* ordered Cd0.2Zn0.8S in Imm2, (100) surface, 3.8 Å film: HSEsol computed minimum vertical band gap 3.703 eV; vs experiment: Cd0.2Zn0.8S (alloy, F-43m): band gap = 3.25 eV (film, 190 nm, optical absorption)
* Nb4RuRhAl6 in P-3m1: LDA (VWN) (remark: doubtful: it includes the strain energy of another functional's geometry) ΔH_mix relative to Nb2RhAl3 (P63/mmc) and Nb2RuAl3 (P63/mmc) -3.802 meV atom⁻¹
* ScAg2InO4 in P-3m1, (11-20) surface, 8.1 Å film: DFT-HSE06 computed band gap E_g 2.17 eV
* MgNb2S4 in Pnnm, (100) surface, 11.5 Å film: DFT-HSE06 (remark: doubtful: the run may have ended in a false, metastable or unconverged electronic or spin state) computed minimum vertical band gap 0.293 eV
* TaPtSe3Te in Cm, 2D form, 2 layers: HSE06+D3(BJ) mean density of states in a window of roughly ±0.2 eV centred on E_F 0.463 states/eV per atom
* TiSnS3Se, 2D form: optB88-vdW computed energy separation between the highest filled and lowest empty states 0.000 eV
* RaB2SnO6 in R-3, neutral v_Sn, 40-atom cell: HLE16 (remark: doubtful: the cell's symmetry or starting geometry may have kept it from a lower structure) computed energy separation between the highest filled and lowest empty states 0.018 eV
* LaAgO in P4/nmm, (100) surface, 8.0 Å film: HISS+SOC (remark: doubtful: the gap is so narrow that the bands may be crossed or inverted) computed band gap E_g 0.10 eV